Simulation summary

hybrid DFT (HSE06) predicts that SmSBr (P21/c, monoclinic) (remark: 4f levels left out) has a calculated band gap of 3.5 eV.
hybrid DFT (HSE06) predicts that BaI4 (P-1, triclinic) has a calculated band gap of 2.3 eV.
hybrid DFT (HSE06) predicts that CaLaGaO4 (Pnma, orthorhombic) has a calculated band gap of 5.1 eV.
hybrid DFT (HSE06) predicts that potassium metastannate (Pnma, orthorhombic) has a calculated band gap of 3.9 eV.
DFT (r2SCAN) predicts that zirconium digermanide (Cmcm, orthorhombic) has a calculated band gap of 0.0 eV. Experimentally, ZrGe2 (Cmcm) has a band gap of 0 eV (oC12 (ZrSi2), a metal, no gap).
hybrid DFT (HSE06) gives Bi2MgO3(TeO3) (R3, rhombohedral) a calculated band gap of 3.5 eV.
DD-r2SCANH with spin-orbit coupling gives InTeCl (Pnnm) a calculated band gap of 2.8 eV.
hybrid DFT (HSE06) predicts that SnI2Cl6 (I4/m) has a calculated band gap of 1.7 eV.
r2SCAN+rVV10 predicts that Ba2ZnP2 (Ibam, orthorhombic) has a calculated band gap of 0.8 eV.
hybrid DFT (HSE06) predicts that lautite (CuAsS) (Pnma) has a calculated band gap of 0.6 eV.
DFT (r2SCAN) predicts that Ga2SiS5 (Imm2, orthorhombic) has a calculated band gap of 2.0 eV.
rev-vdW-DF2 predicts that LiBiTe2 (R-3m, rhombohedral) has a calculated band gap of 1.0 eV.
hybrid DFT (HSE06) gives K2Nb3Br9 (C2/m, monoclinic) a calculated band gap of 1.4 eV.
B3LYP predicts that copper monochloride (F-43m, cubic) has a calculated band gap of 2.6 eV. Experiment gives it a band gap of 3.3 eV.
r2SCAN+rVV10 gives Ba3WO5Cl2 (Amm2, orthorhombic) a calculated band gap of 4.0 eV.
hybrid DFT (HSE06) predicts that LuAgTe2 (P3m1, trigonal) has a calculated band gap of 1.8 eV.
DFT (r2SCAN) predicts that Ca2La3Ge3 (P63/mcm, hexagonal) has a calculated band gap of 0.0 eV.
hybrid DFT (HSE06) predicts that Na2MoO3S (P21/m, monoclinic) has a calculated band gap of 4.0 eV.
hybrid DFT (HSE06) gives Cs2LaYS4 (R-3m, rhombohedral) a calculated band gap of 3.2 eV.
hybrid DFT (HSE06) gives BaSrZnWO6 (F-43m, cubic) a calculated band gap of 4.5 eV. In experiments on BaSrZnWO6 (Fm-3m), the band gap is 3.5 eV (powder, 295 K, diffuse reflectance).
r2SCAN+rVV10 predicts that YInSe2 (R-3m, rhombohedral) has a calculated band gap of 0.9 eV.
DD-RSH-CAM with spin-orbit coupling gives InBr (Cmcm) a calculated band gap of 1.5 eV. Experiment gives it a band gap of 2.13 eV (single crystal, 2 K, wavelength-modulated absorption).
r2SCAN+rVV10 gives BaMgH4 (Cmcm, orthorhombic) a calculated band gap of 2.7 eV.
G0W0 with spin-orbit coupling gives MgCd2TeO6 (R3, rhombohedral) a calculated band gap of 3.8 eV.
hybrid DFT (HSE06) gives VH2BO5 (Cc, monoclinic) a calculated band gap of 3.6 eV.
hybrid DFT (HSE06) gives MgTa2O3N2 (Cmcm, orthorhombic) a calculated band gap of 3.1 eV.
r2SCAN+rVV10 predicts that BaMg2IrH8 (P-3m1) has a calculated band gap of 0.0 eV.
DFT (r2SCAN) predicts that NaGe2N3 (Imm2, orthorhombic) has a calculated band gap of 1.6 eV.
hybrid DFT (HSE06) gives Mg2MnSbN (P4/mmm, tetragonal) a calculated band gap of 0.9 eV.
DFT (r2SCAN) predicts that rubidium cyanate (Cmc21, orthorhombic) has a calculated band gap of 4.8 eV.
hybrid DFT (HSE06) predicts that Li10Ti2Si3O15 (Cmc21, orthorhombic) has a calculated band gap of 5.5 eV.
DD-RSH-CAM with spin-orbit coupling predicts that matlockite-type lead bromide fluoride has a calculated band gap of 3.9 eV.